Simulation summary

[PBEsol] FeLiBr2I2 (#5), (001)-plane biaxial strain: +1.5%, cell clamped out of plane: CBM effective mass = 5.34 m_e
[vdW-DF3-opt1] intermetallic Mg4RhPd2Ag (#166): calculated band gap = 0.00 eV
[r²SCAN+rVV10] intermetallic V3Ru2 (#123): average DOS within approximately ±0.2 eV of the Fermi level = 1.059 states/eV per atom
[MACE-MPA-0 (machine-learned potential)] α-CV2: volume = 10.9 A^3/atom [observed: volume 10.99 Å³/atom (diffraction)]
[PBEsol] indium monobismuthide (#10), P2/m atomic arrangement with 42% mixed pairs: average DOS within approximately ±0.4 eV of the Fermi level = 0.505 states/eV per atom
[N12-SX] indium titanium fluoride In2TiF6 (#164), under uniaxial strain of +1.6% in the [1-100] direction: calculated direct gap Eg,dir = 3.883 eV
[r²SCAN] LaPd4Al (Cmmm): compression modulus = 132 GPa
[RPA@r²SCAN] tantalum cobalt silicide TaCoSi (#131): ΔE relative to the F-43m configuration = 400.1 meV/atom
[r²SCAN+D3(BJ)] AlBr2I (#12): Voigt–Reuss–Hill shear modulus = 11.03 GPa, VRH Young's modulus = 27.80 GPa, isotropic Poisson ratio (VRH) = 0.260
[GFN1-xTB (tight binding)] Sn3Si4Ge7 (#160), R3m atomic arrangement with 43% mixed pairs: volume = 25.0 A^3/atom
[SOGGA11] Fe6InSb (P4/mmm), +3.6% biaxial strain in the (001) plane: average DOS within approximately ±0.2 eV of the Fermi level = 0.867 states/eV per atom, spin polarization around the Fermi energy = -26.89 %, largest single-site spin moment (m_max) = 2.575 Bohr magnetons, strain energy = 10.01 meV/atom, average in-plane normal stress (+ tensile, − compressive) = 2.776 GPa
[HSE06+BSE] CaS2C2O6H6 (#148): Eb^exc of the direct-exciton ground state = 1.535 eV, spectral position of the lowest-energy bright exciton = 5.821 eV, n_BSE(589 nm) = 1.556
[r²SCAN-L] magnesium ruthenium hydride Mg2RuH6 (#225), at a pressure of 12 GPa: CBM effective mass = 0.76 m_e
[HSE06] tungsten platinum nickel germanide WPtNi2Ge2 (#99): volume = 13.5 A^3/atom
[PET-OMat-S (machine-learned potential)] scandium zirconium nitride Sc8ZrN6 (#148), at a pressure of 1.5 GPa: volume = 14.2 A^3/atom
[SevenNet-0 (machine-learned potential)] Li4BaGeSi2 (#123) (remark: doubtful: it relaxed to a cell whose proportions differ from the given one's by over 8%): elastic modulus C44 = 4.84 GPa, isotropic Poisson ratio (VRH) = 0.311, polycrystalline P-wave velocity = 3.708 km s⁻¹, aggregate shear-wave velocity VS = 1.943 km s⁻¹, θD^el = 232.5 K
[r²SCAN+rVV10] Zr2SnSe6 (C2/m) (remark: doubtful): CBM effective mass = 0.75 m_e
[vdW-DF2] NaTi2O4 (Pnma): magnetic moment per atom = 0.14 Bohr magnetons per atom
[PBEsol] intermetallic YNiCu (#51): E_f = -0.30 eV per atom
[BEEF-vdW] PtNb2S6 (P-1), Cm order: average DOS within approximately ±0.4 eV of the Fermi level = 0.446 states/eV per atom
[LDA] intermetallic SrTiIrAl (#216) (remark: without LO-TO splitting): ω_max(Γ) = 281 cm-1
[SevenNet-0 (machine-learned potential)] intermetallic Rh2Cu4Al9 (#164): lowest Γ-point phonon frequency excluding acoustic modes (imaginary reported as negative) = 42.64 cm-1
[r²SCAN] Mg2HgZn2Te5 (R3m): volume = 32.0 A^3/atom
[LDA] intermetallic Hf3Fe2Cu (#123): calculated band gap = 0.00 eV